rhombohedral LaY2O3(OH)Se (space group R-3m, #166) / r2SCAN+rVV10 / calculated E_gap: 2.65 eV
NbMnCo3Si (space group R3m) / r2SCAN meta-GGA / enthalpy of formation: -0.34 eV/atom
cubic MgTi6TaN8 (space group Fm-3m, #225) / revTPSS / net magnetization: 0.00 μ_B/atom
monoclinic TiO(SO4) (space group C2/c, #15) / HSE06 hybrid DFT / calculated direct band gap: 4.32 eV
GeSb4Te4 (space group P-3m1), neutral Te vacancy / r2SCAN+rVV10 / vacancy-induced Δμ_tot: 0.00 Bohr magnetons
orthorhombic CsZr4Si4Te4 (space group Cmmm, #65) / r2SCAN meta-GGA / volume per atom: 27.4 Å^3/atom
tetragonal Ag16BiAl7B8Se32 (space group P-4, #81) / r2SCANh / calculated fundamental gap including spin–orbit effects: 1.70 eV / ρ_calc: 5.55 g/cm^3 / signed distance to the hull of all other phases (positive above): 46 meV atom⁻¹
Ba2CO4 (space group Pnma) / DD-r2SCANH with spin-orbit coupling / difference between the lowest direct and fundamental band gaps (E_dir − E_g) in DD-r2SCANH: 0.02 eV
(100)-oriented cubic Y2Si2O7 surface (space group Fd-3m, #227) / r2SCAN meta-GGA / surface formation energy: 1.26 J/m^2
orthorhombic Ca2GaAlO5 (space group Pnma, #62) / HSE06 hybrid DFT / calculated E_gap: 4.56 eV
AlTaO4 (space group Pbcn) / r2SCAN meta-GGA / compression modulus: 262 GPa
MoCr3Ge4 (space group R3) / DFT (PBEsol) / volume per atom: 13.7 Å^3/atom
(10-10)-oriented hexagonal Zr5Al3C surface (space group P63/mcm, #193) / r2SCAN meta-GGA (remark: on (10−10), next to Al and Zr) / r2SCAN dissociative adsorption energy of H2O (adjacent fragments): -2.70 eV
triclinic GdY7Si8O28 (space group P1, #1) / PBE0 / enthalpy of formation: -3.37 eV/atom
tetragonal Mg2Rh2PtBi (space group P4/nmm, #129) / r2SCAN meta-GGA / net magnetization: 0.00 μ_B/atom
Mg6Cr2RhV9O24 (space group P-1) / r2SCAN+U / elastic shear modulus: 67 GPa / modulus of elasticity: 180 GPa
NaCl-type CaTe / r2SCAN meta-GGA / volume per atom: 32.5 Å^3/atom [lab value: volume 31.93 Å³/atom (diffraction)]
LaTh (space group P4/mmm) / r2SCAN meta-GGA / enthalpy of formation: 0.07 eV/atom
trigonal CoNiGa2Ge (space group P3m1, #156) / DFT (PBEsol) / compression modulus: 142 GPa
(111)-oriented cubic MgZrRh2 surface (space group Fm-3m, #225) / r2SCAN meta-GGA / surface formation energy: 2.16 J/m^2
NbRh3Pd2 (space group P-3m1) / r2SCAN meta-GGA / signed distance to the hull of all other phases (positive above): 32 meV atom⁻¹ / electronic density of states at the Fermi level N(E_F): 0.78 per eV per atom
MgGa2GeN4 (space group I-42m) / a search for surface states (r2SCAN) (remark: may differ on a face or cut of like energy) / calculated in-gap extent of unoccupied surface states below the bulk CBM: 0.17 eV / calculated intrusion of filled surface bands into the bulk gap: 0.35 eV / calculated energy range of the band gap covered by surface states: 0.52 eV
monoclinic ScZr5N8 (space group C2/m, #12) / r2SCAN meta-GGA / volume per atom: 13.5 Å^3/atom
trigonal BiMgSbO6 (space group P312, #149) / HSE06 hybrid DFT / volume per atom: 12.2 Å^3/atom